Simulation summary

When Ruddlesden-Popper Sr3Fe2O6 (I4/mmm) is calculated with r2SCAN linear response, Monte Carlo, the T_N (linear response) is 426 K.

We ran r2SCAN linear response, Monte Carlo on Sr₂NiO₂Br₂ (#139) and found that its T_N (linear response) is 167 K.

We ran r2SCAN linear response, Monte Carlo on AgPdF₃ (#167) and found that its T_N (linear response) is 488 K.

When CuMn2InTe4 (I-42m) is calculated with r2SCAN linear response, Monte Carlo, the T_N (linear response) is 139 K.

When cobalt trifluoride (CoF₃) (#65) is calculated with r2SCAN linear response, Monte Carlo, the T_N (linear response) is 605 K. As measured, CoF3 (perovskite) has a Néel temperature of 460 K.

When FeCoIr2 (Pmm2) (transition: Néel) is calculated with r2SCAN linear response, Monte Carlo, the T_N (linear response) is 1176 K.

When TlNiCl3 (Pm-3m) (transition: Néel) is calculated with r2SCAN linear response, Monte Carlo, the T_N (linear response) is 458 K. Experiment gives TlNiCl3 (P63/mmc) a Néel temperature of 13 K (magnetic susceptibility).

We ran r2SCAN linear response, Monte Carlo on RbCoO2 (I-42d) (transition: Néel) and found that its T_N (linear response) is 814 K.

We ran r2SCAN linear response, Monte Carlo on BaFe₄O₇ (#163) and found that its T_N (linear response) is 972 K. When BaFe4O7 (phase not stated) is measured, the Néel temperature is 945 K (Mossbauer spectroscopy).

When Cs2Fe2O3Se (R32) (transition: Néel) is calculated with PBE+U linear response, Monte Carlo, the T_N (linear response) is 918 K.

When SrVH₂O (#140) is calculated with r2SCAN linear response, Monte Carlo, the T_N (linear response) is 598 K.

We ran r2SCAN linear response, Monte Carlo on lithium osmate (LiOsO₃) (#167) and found that its T_N (linear response) is 678 K.

We ran r2SCAN linear response, Monte Carlo on MnCuP (Pnma) and found that its T_N (linear response) is 662 K.

We ran r2SCAN linear response, Monte Carlo on RbFeZnAs₂ (#131) and found that its T_N (linear response) is 802 K.

When NaFeS2 (I-42d) is calculated with r2SCAN linear response, Monte Carlo, the T_N (linear response) is 1023 K.

When K₂Ca₂CuO₂(CO₃)₂ (#64) is calculated with r2SCAN linear response, Monte Carlo, the T_N (linear response) is 212 K.

We ran r2SCAN linear response, Monte Carlo on RbAgPd₂F₆ (#155) (transition: Néel) and found that its T_N (linear response) is 628 K.

When sodium cobalt oxide (NaCoO₂) (#33) (transition: Néel) is calculated with r2SCAN+U linear response, Monte Carlo, the T_N (linear response) is 466 K.

When Sr2Co2O5 (Pmmm) is calculated with r2SCAN linear response, Monte Carlo, the T_N (linear response) is 668 K. Experimentally, SrCoO2.5 (Ima2) has a Néel temperature of 537 K (by differential scanning calorimetry, on a polycrystal).

We ran r2SCAN linear response, Monte Carlo on chalcopyrite-type copper iron selenide (transition: Néel) and found that its T_N (linear response) is 617 K.

We ran PBE+U linear response, Monte Carlo on Tl₄Cu₂Fe₄O₉ (#2) (transition: Néel) and found that its T_N (linear response) is 592 K.

We ran r2SCAN linear response, Monte Carlo on LiMnO2 (Pmmn) and found that its T_N (linear response) is 221 K. In experiments on LiMnO2 (Pmmn), the Néel temperature is 261.5 K (by neutron diffraction, on a powder).

We ran r2SCAN linear response, Monte Carlo on alpha-Fe2O3 (R-3c) and found that its T_N (linear response) is 1046 K. When it is measured, the Néel temperature is 950 K (α, to weak ferromagnet).

We ran r2SCAN linear response, Monte Carlo on alpha-molybdenum trichloride and found that its T_N (linear response) is 119 K.